Calculated properties

formula  symmetry  case  functional  remark  result  expt.
hexagonal niobium diboride  -  -  PBEsol  -  Debye characteristic temperature from elastic data 890.1 K  Debye temperature = 720 K (300 K)
ordered Mg₀.₇₅Cd₀.₂₅Se  #215  -  PET-OMat-S+D3(BJ) (machine-learned potential)  -  cell volume per atom 27 Å3/atom  -
rock-salt cesium fluoride  -  at p = 2 GPa  PBE  -  B0 31 GPa  CsF (Fm-3m) at ambient pressure: bulk modulus = 25 GPa (295 K, average of room-temperature measurements in Landolt-Börnstein)
zinc-blende ZnS  #216  at p = 9 GPa  AM05  -  cell volume per atom 18 Å3/atom  ZnS (F-43m) at ambient pressure: volume = 19.09 Å³/atom (diffraction)
Zn2SSe  P3m1  +1.6% biaxial strain in the (0001) plane, other dimensions held  HSE06@PBE  -  computed Eg^dir 2.546 eV  -
Cu₂TaTi  #47  -  PBEsol  -  lowest zone-centre optic mode frequency (negative when imaginary) 107.9 cm^-1; EPC constant λ 0.646; electronic mean free path ℓ at room temperature 3.831 nm  -
boron nitride  #42  at p = 4 GPa  LDA  -  cell volume per atom 8 Å3/atom  BN (F-43m) at ambient pressure: volume = 5.91 Å³/atom (diffraction)
rock-salt barium telluride  #225  at p = 2 GPa  PBEsol on HSE06 bands+SOC  -  isotropically averaged electron mobility μe at room temperature 69.85 cm² V⁻¹ s⁻¹; orientation-averaged mobility of holes at room temperature 50.97 cm² V⁻¹ s⁻¹  -
MoReTaP₃  #174  -  PBEsol  -  calculated density 10.68 g/cc; average distance from each atom to its closest neighbor 2.444 Å; a 5.607 Å; lattice parameter c 3.177 Å; average of the 6 shortest interatomic distances from the Re site 2.434 Å  -
TiHfC  #65  -  PBEsol  without LO-TO splitting  top zone-centre optical mode 664 cm^-1  -
TaNaN₂  #166  under biaxial strain of -1.6% in the (11-20) plane  PET-OMAD-S (machine-learned potential)  -  E_strained − E_unstrained 6.136 meV per atom; average in-plane stress (σxx + σyy)/2 (tensile > 0) -5.284 GPa  -
IrAgCu2  P3m1  -  PET-OMAD-S (machine-learned potential)  -  cell volume per atom 14 Å3/atom  -
PtGa₃  #223  -  LDA  -  enthalpy of formation -0.3 eV/atom  -
fluorite cadmium(II) fluoride  #225  at p = 12 GPa  WC  -  electron effective mass m* 0.37 m₀  CdF2 (Fm-3m) at ambient pressure: electron mass = 0.4 m_e
AlB2N2P  I-4m2  -2.4% biaxial strain in the (001) plane  PBEsol  -  elastic stiffness constant C33 455.9 GPa; elastic stiffness constant C44 205.7 GPa; E_strained − E_unstrained 14.51 meV per atom; average in-plane stress (σxx + σyy)/2 (tensile > 0) -10.68 GPa; polycrystalline Poisson's ratio ν (Hill average) 0.216; longitudinal sound speed in the polycrystalline material 11.96 km/s  -
CuAu-ordered Ga₀.₅Al₀.₅N  -  under biaxial strain of +1% in the (001) plane  PBEsol  -  Debye characteristic temperature from elastic data 721.0 K  -
Sc₃YSb₄  #221  -  PBEsol  -  B0 69 GPa  -
Al₄RhNi₃  #229  -  PBEsol  -  B0 181 GPa  -
Hf₂Ge  #140  -  BLYP  -  computed band gap 0.0 eV  band gap = 0 eV (metallic, no gap)
copper dialuminide  #164  -  PBE  doubtful  Fermi velocity averaged over the Fermi surface 10.53 10⁵ m/s  -
BAlNP  #25  -  PBEsol  -  enthalpy of formation -0.4 eV/atom  -
zinc silicon nitride  #166  uniaxially strained by +1.5% along [1-100]  PBEsol  -  computed band gap 2.1 eV  -
AlB2-type titanium diboride  #191  uniaxially strained by -2.4% along [1-100]  PBEsol  -  mean transverse strain ε_trans 0.361 %  -
ZnMg₂O₃  #139  under biaxial strain of +0.75% in the (001) plane  PBE+D3(BJ)  -  directional harmonic mean hole mass ⟨1/mh*⟩⁻¹ 0.867 m₀; E_strained − E_unstrained 0.892 meV per atom; average in-plane stress (σxx + σyy)/2 (tensile > 0) 2.211 GPa  -